Calculated properties

compound & space group & system & method & remark & result & measured \\
\hline
rutile tin dioxide & - & ε$_{biax}$ = +3% in the (100) plane & DFT (LDA) & - & cell volume per atom 12.0 Å3/atom & unstrained SnO2 (P42/mnm): volume 11.91 Å³/atom (diffraction) \\
Sc$_4$CSe$_3$ & Cmmm & - & DFT (PBEsol) & - & resistivity ρ at 300 K 33.4 μΩ·cm & - \\
Cs$_2$PdBr$_3$Cl & Amm2 & - & AM05 & doubtful & conduction-band effective mass 1.36 m0 & - \\
Ba4Bi3SbO10 & P1 & - & DFT (r2SCAN) & - & harmonic mean of the directional hole effective masses 1.769 m0; largest normal-mode wavenumber at the simulation cell's Brillouin-zone center 644.6 cm⁻¹; formation energy referenced to the P21/c phases of Ba$_2$Bi$_2$O$_5$ and Ba$_2$Sb$_2$O$_5$ -6.649 meV/atom & - \\
TiAg$_2$Ga & P6$_3$/mmc & - & PBEsol+DMFT & - & maximum dynamically screened moment of a d shell in the paramagnetic state 0.364 Bohr magnetons; max. d-shell μ$_{inst}$ 1.744 Bohr magnetons; mass enhancement m*/m 1.307 & - \\
PbZn3Se3Te & P3m1 & - & AM05 & - & calculated minimum vertical band gap 1.020 eV & - \\
SbGeSi6 & R3 & - & vdW-DF & - & N(E) within ~0.2 eV of E$_F$ 0.318 states/eV per atom & - \\
YNiGa$_2$ & R$\bar{3}$m & - & r²SCAN+rVV10 & - & resistivity–mean free path product in the basal plane 10.62 10⁻¹⁶ Ω m²; ρ$_0$ × λ (∥ c) 30.38 10⁻¹⁶ Ω m² & - \\